According to r2SCAN, SrAl₂SiO₃N₂ (P2₁2₁2₁, orthorhombic) has a ΔH_f of -2.55 eV atom⁻¹.

At the r2SCAN level, MnNi₅ (C2/m, monoclinic) shows a rigidity modulus of 94 GPa and an E of 242 GPa.

At the r2SCAN level, a (213̄1)-oriented surface of SrCu₆As₄ (P6̄m2, hexagonal) shows a surface energy per unit area of 0.45 J/m².

According to r²SCAN+rVV10, Li₂TeS₃ (P2₁/c, monoclinic) has a mass density of 3.28 g/cm3, an energy relative to competing phases of -53 meV atom⁻¹ and a cohesive energy E_c of 3.30 eV atom⁻¹.

At the r2SCAN level, Ni₅GaAs (P4/mmm, tetragonal) shows a rigidity modulus of 85 GPa and an E of 222 GPa.

At the r2SCAN level, Mn24Co5 (C2) shows a highest magnetic moment on any atom of 3.58 Bohr magnetons, a magnetization of 0.00 T and an abs((N_↑ − N_↓)/(N_↑ + N_↓)) at E_F of 0.00 %.

At the a learned potential, Reuss's bound at 300 K, on a structure that the potential relaxed and DFT didn't level, ScAu2Al (Fm-3m) shows a Reuss bulk modulus at 300 K from a machine-learning interatomic potential of 126.6 GPa.

At the r2SCAN level, Heusler Co2TiSn (Fm-3m) shows a highest magnetic moment on any atom of 1.25 Bohr magnetons, a magnetization of 0.42 T, an abs((N_↑ − N_↓)/(N_↑ + N_↓)) at E_F of 100 % and an energy of the lowest non-ferromagnetic order relative to the ferromagnetic state of 122 meV per magnetic atom. When it is measured, the ordered moment is 1.03 μB (for Co, Moment per Co) and the saturation moment per atom is 0.482 μB (at 4.2 or 5 K).

According to r2SCAN, a (110)-oriented surface of Mn₂Al₃ (P4₁32, cubic) has a surface energy per unit area of 1.49 J/m².

At the r2SCAN level, a (112̄2)-oriented surface of Zr₅Al₃N (P6₃/mcm, hexagonal) shows a work function φ of 3.57 eV.

According to r2SCAN, a (112̄)-oriented surface of Ni₇Pd₃ (C2/m, monoclinic) has a surface energy per unit area of 1.72 J/m².

At the r2SCAN level, calcium iron hydride (Ca₂FeH₆) (Fm3̄m, cubic) shows a V/N of 9.4 Å³ per atom.

According to r2SCAN, a (001)-oriented surface of BaAs₂ (Pc, monoclinic) (remark: may be polar) has a surface energy per unit area of 0.52 J/m².

According to r²SCAN+rVV10, (C₄H₆O₄)(CH₄ON₂) (P1̄, triclinic) has a bulk modulus B of 16 GPa.

At the r²SCAN+U level, cobalt indate (CoIn₂O₄) (Fd3̄m, cubic) shows a V/N of 12.8 Å³ per atom.

At the HSE06 level, 2H-MoS2 (P63/mmc) shows a calculated lowest direct bandgap of 2.12 eV.

At the r2SCAN level, AlSi₆P (R3m, rhombohedral) shows a net spin moment of 0.00 μB/atom.

At the r2SCAN level, AgVI₃ (Pnma, orthorhombic) (remark: the magnetic order is undecided) shows a highest magnetic moment on any atom of 2.69 Bohr magnetons, a magnetization of 0.20 T and an energy of the lowest non-ferromagnetic order relative to the ferromagnetic state of 0.0 meV per magnetic atom.

According to r2SCAN, C₄H₄N₈ (P2₁/c, monoclinic) has a calculated E_g of 2.95 eV.

According to r2SCAN, Ti₂VPt₅ (P4/mmm, tetragonal) has a mass density of 15.43 g/cm3, an energy relative to competing phases of 143 meV atom⁻¹, a cohesive energy E_c of 6.07 eV atom⁻¹ and a DOS(E_F) of 0.73 per eV per atom.

According to r²SCAN+rVV10, a (100)-oriented surface of LiMoS₂ (P1̄, triclinic) has an ionization potential (IP) of 2.35 eV.

According to r2SCAN, Cu₂Mn₃TiS₈ (R3̄m, rhombohedral) has a calculated E_g of 0.00 eV.

At the PBE0 level, Sr₅(BO₃)₃I (C222₁, orthorhombic) shows a calculated E_g of 6.37 eV.

At the TASK level, Ag₂SiS₃ (P2₁/c, monoclinic) shows a calculated min. direct gap minus E_g (TASK mGGA) of 0.21 eV.

At the r2SCAN level, Ca₂Ti₃O₈ (C2/m, monoclinic) shows a V/N of 12.3 Å³ per atom.

According to G0W0 from r²SCAN, with r²SCAN's spin-orbit correction, half-Heusler TiPtSn (F4̄3m, cubic) (light: 638, lifetime: 1, gap: G0W0, bands: semilocal) has a calculated energy gap of the cell's light-absorbing material of 0.87 eV.

At the r2SCAN level, FeSi-type manganese monosilicide shows a V/N of 11.8 Å³ per atom. Experiment gives MnSi (P213) a volume of 11.82 Å³/atom (diffraction).

At the HSE06 level, Sr₂GdMoO₆ (P2₁/c, monoclinic) (remark: the magnetic order is undecided) shows a highest magnetic moment on any atom of 6.85 Bohr magnetons, a magnetization of 0.66 T and an energy of the lowest non-ferromagnetic order relative to the ferromagnetic state of -1 meV per magnetic atom.

At the r2SCAN level, Sc₂V₂C₃ (C2/m, monoclinic) shows a V/N of 12.3 Å³ per atom.

At the r2SCAN level, V₅Ge₃B (P6₃/mcm, hexagonal) (non-spin-polarized) shows a V/N of 12.6 Å³ per atom.

According to r2SCAN, EuMg₂H₆ (P4/mmm, tetragonal) has a V/N of 12.3 Å³ per atom.

At the r2SCAN level, Cs₂Ba₂O₃ (R3̄m, rhombohedral) shows a calculated lowest direct bandgap of 1.86 eV.